Calculated properties

PBE run on Na₂TaBiO₆ (space group P4/mmm, tetragonal), [100] axis strained uniaxially by -1% finished: atomic volume = 13.5 Å3/atom
LDA run on TaNbP₂ (space group C2, monoclinic), -0.5% (010) biaxial strain finished: atomic volume = 15.2 Å3/atom
optB88-vdW run on ZrRuN2 (space group R-3m) finished: atomic volume = 10.7 Å3/atom
r²SCAN run on Zn₂SSe (space group P3m1, trigonal) finished: atomic volume = 21.2 Å3/atom
PET-OMat-S (machine-learned potential) run on 2H-SiC (space group P6₃mc, hexagonal), [112̄0] axis strained uniaxially by -2.25% finished: atomic volume = 10.3 Å3/atom [experimental value: unstrained SiC (P63mc): volume 10.34 Å³/atom (diffraction)]
PBE run on Mg₃SbH₃ (space group Pm3̄m, cubic) finished: atomic volume = 20.7 Å3/atom
PET-OMat-S (machine-learned potential) run on NiGaSn (space group I4mm, tetragonal) finished: atomic volume = 18.1 Å3/atom
r²SCAN run on delta′-NbN (space group P63/mmc), +3% biaxial strain in the (0001) plane finished: atomic volume = 11.1 Å3/atom [experimental value: unstrained NbN (P63/mmc): volume 10.55 Å³/atom (diffraction)]
PBE run on Sc3AlN4 (space group Cmmm) finished: atomic volume = 10.8 Å3/atom
PBEsol run on KSnAs (space group P6₃mc, hexagonal) finished: atomic volume = 31.0 Å3/atom [experimental value: volume 31.13 Å³/atom (diffraction)]
PET-OMat-S (machine-learned potential) run on Cs₃AlO₃ (space group P2₁/c, monoclinic) finished: atomic volume = 25.3 Å3/atom
PBEsol run on Rb₂NiF₆ (space group Fm3̄m, cubic), +3% (001) biaxial strain finished: atomic volume = 17.0 Å3/atom [experimental value: unstrained Rb2NiF6 (Fm-3m): volume 16.83 Å³/atom (diffraction)]
PBE run on LaPd₂Al₃ (space group P6/mmm, hexagonal) finished: atomic volume = 18.9 Å3/atom [experimental value: volume 18.51 Å³/atom (diffraction)]
PBEsol run on TiNbO4 (space group I-4m2), +3% uniaxial strain along [001] finished: atomic volume = 12.3 Å3/atom
PBEsol run on W₅Mo₂ (space group I4/mmm, tetragonal), +1.2% (001) biaxial strain finished: atomic volume = 15.9 Å3/atom
GFN1-xTB (tight binding) run on In₄P₂AsSb (space group R3m, rhombohedral), +1.6% (0001) biaxial strain finished: atomic volume = 29.1 Å3/atom
GFN1-xTB (tight binding) run on WMoS₄ (space group R3m, rhombohedral), +2.4% (0001) biaxial strain finished: atomic volume = 17.8 Å3/atom
LDA run on ScGe2SbTe5 (space group P3m1), at 2 GPa finished: atomic volume = 26.8 Å3/atom
LDA run on MgCdS₂ (space group R3̄m, rhombohedral), -1.5% (0001) biaxial strain finished: atomic volume = 18.0 Å3/atom
r2SCAN+rVV10 run on Hf₂SSe₃ (space group P3m1, trigonal), +1% (0001) biaxial strain finished: atomic volume = 24.8 Å3/atom
PET-OMat-S (machine-learned potential) run on B2 TiRu (space group Pm3̄m, cubic), P = 2.5 GPa finished: atomic volume = 14.4 Å3/atom [experimental value: TiRu (Pm-3m) at ambient pressure: volume 14.47 Å³/atom (diffraction)]
MACE-MPA-0 (machine-learned potential) run on SnO₂ (space group P3₂21, trigonal) finished: atomic volume = 19.4 Å3/atom [experimental value: SnO2 (P42/mnm): volume 11.91 Å³/atom (diffraction)]
PBEsol run on SnGeSi14 (space group P-42m), -4.5% uniaxial strain along [100] finished: atomic volume = 20.6 Å3/atom
PET-OMat-S (machine-learned potential) run on MgZr₃ (space group Pm3̄m, cubic) finished: atomic volume = 22.4 Å3/atom
LDA run on Hf₃TiN₄ (space group Imm2, orthorhombic) finished: atomic volume = 10.7 Å3/atom
PBE+D3(BJ) run on wurtzite AlN (space group P6₃mc, hexagonal) finished: atomic volume = 10.5 Å3/atom [experimental value: volume 10.43 Å³/atom (diffraction)]
PBEsol run on delafossite CuInO2 (space group R-3m) finished: atomic volume = 13.7 Å3/atom [experimental value: volume 13.60 Å³/atom (diffraction)]
PET-MAD-S 1.6 (machine-learned potential) run on Sc2InN3 (space group P-3m1), -1.2% biaxial strain in the (0001) plane finished: atomic volume = 11.5 Å3/atom
PBE run on PbSb2O6 (space group P-31m), at 1.5 GPa finished: atomic volume = 15.0 Å3/atom [experimental value: PbSb2O6 (P-31m) at ambient pressure: volume 14.49 Å³/atom (diffraction)]
PET-MAD-S 1.6 (machine-learned potential) run on Ge₂Si₃ (space group C2/m, monoclinic), +2% (001) biaxial strain finished: atomic volume = 21.7 Å3/atom
revPBE run on AuSbTeSe (space group R3m, rhombohedral) finished: atomic volume = 26.5 Å3/atom
PET-OMat-S (machine-learned potential) run on Pt₃Li₃ZnSn (space group Pmm2, orthorhombic) finished: atomic volume = 15.3 Å3/atom